Computed values

Compound  Symmetry  System  Functional  Result  lab value
Na₃LiCd₂Ge₂Se₈  P-4  -  r²SCAN+rVV10  E_form -0.8 eV atom⁻¹  -
Ti-Nb-Cu compound TiNb₂Cu  R-3m  -  r²SCAN  B0 151 GPa  -
Al2PON3  P21/m  temperature: 300, grain: 20  r²SCAN  phonon thermal conductivity along the c axis at 300 K from r2SCAN Boltzmann transport calculations 48.50 W/m·K  -
MgWSiN₄  R3  spin-restricted  r²SCAN  mean atomic volume 13 Å3/atom  -
lithium vanadium molybdenum selenide LiVMo₂Se₆  P6₃/mcm  -  r²SCAN  net magnetization 0.0 μB per atom  -
LiSrVO₄ (lithium strontium vanadate)  I-4  -  r²SCAN  rigidity modulus 31 GPa; Young's modulus of elasticity 81 GPa  -
Ga7Te10  R32  -  r²SCAN+rVV10  mass density 5.48 g/cm^3; E_compound − E_competing phases -2 meV/atom; cohesive energy 3.11 eV atom⁻¹  -
Zr2BAs  P63/mmc  (0001) surface  r²SCAN  E_surf 2.4 J m⁻²  -
calcium ferrite-type NaScTiO₄  -  -  r²SCAN  mass density 3.88 g/cm^3; E_compound − E_competing phases 13 meV/atom; cohesive energy 6.26 eV atom⁻¹  -
silver zinc indium selenide AgZn₂InSe₄  Pmn2₁  -  r²SCAN  calculated bandgap 1.0 eV  -
ruthenium rhodium beryllium silicide Ru₂Rh₂BeSi₂  Pnma  -  r²SCAN  E_form -0.6 eV atom⁻¹  -
Ag₂MgSiTe₄  I-4  temperature: 900, bands: hse06, carriers: electrons, doping: 19  phonons at Γ and the response to a field (r²SCAN+rVV10)  static dielectric constant used in AMSET 9.7; effective polar optical phonon energy 24 meV  -
CaBeO2  I-42d  (110) surface  r²SCAN  E_surf 0.6 J m⁻²  -
Cs3Nb3MoTe8  P63/mmc  -  r²SCAN+rVV10  calculated Kane energy at the minimum direct band gap 0.00 eV  -
strontium calcium tin oxide SrCaSn₂O₆  R-3  -  HSE06  calculated lowest direct bandgap 4.84 eV; E_compound − E_competing phases 24 meV/atom  -
zirconium beryllium carbide Zr₂Be₂C₃  R-3m  -  r²SCAN  B0 221 GPa  -
24R-silicon carbide  -  -  r²SCAN  mean atomic volume 10 Å3/atom  volume 10.37 Å³/atom (24-layer polytype, diffraction)
lead copper oxide Pb₈Cu₂O₉  P1  -  r²SCAN+U  mean atomic volume 21 Å3/atom  -
NaCuO2  Pnma  temperature: 300  r²SCAN+U  c-axis lattice thermal conductivity at 300 K from the Boltzmann transport equation with r2SCAN+U 4.47 W/m·K  -
magnesium zinc antimonide MgZn₂Sb₂  P-3m1  -  HSE06  calculated bandgap 0.0 eV  -
CaMg2Bi2  P-3m1  (10-11) surface  r²SCAN  ionization energy 4.0 eV  -
CsNi2CoO6  P-31m  temperature: 300  Boltzmann equation in r²SCAN+U+rVV10  orientation-averaged phonon thermal conductivity at T = 300 K from r²SCAN+U Boltzmann transport calculations 46.15 W/m·K; minimum over directions of the lattice thermal conductivity κl at 300 K from Boltzmann transport using r2SCAN with a Hubbard U correction 2.14 W/m·K; ratio of κph along the most conductive direction to that along the least conductive (300 K, Boltzmann equation, r²SCAN+U) 31.92; r2SCAN+U BTE mode-averaged phonon linewidth normalized by frequency at 300 K 0.62 %; relative contribution of phonon coherences to the lattice thermal conductivity at 300 K (BTE, r2SCAN+U) 1.63 %  -
Sc-Os-In compound Sc₅Os₂In₄  Pbam  -  r²SCAN+rVV10  mass density 7.91 g/cm^3; E_compound − E_competing phases 69 meV/atom; cohesive energy 4.93 eV atom⁻¹; density of states at the Fermi level 0.57 per eV per atom  -
bismuth indium selenide BiInSe₃  R3m  -  r²SCAN+rVV10  B0 35 GPa  -